DFT results

With PET-MAD-S 1.6 (machine-learned potential), we obtain for ordered Ge2.5Si0.5N4 [F-43m] (+1% biaxial strain in the (111) plane) a volume of 9.7 Å³/atom. Measurements on Lu (P63/mmc) find a volume of 29.69 Å³/atom (diffraction). With PET-OMat-S (machine-learned potential), we obtain for hcp lutetium a volume of 29.5 Å³/atom. In experiments on CdTe (F-43m), the volume is 34.01 Å³/atom (diffraction). With DFT-PBE, we obtain for cinnabar-type cadmium telluride [P3121] a volume of 31.9 Å³/atom. With PET-MAD-S 1.6 (machine-learned potential), we obtain for In5AlN6 [P3m1] (-1.5% biaxial strain in the (0001) plane) a volume of 14.4 Å³/atom.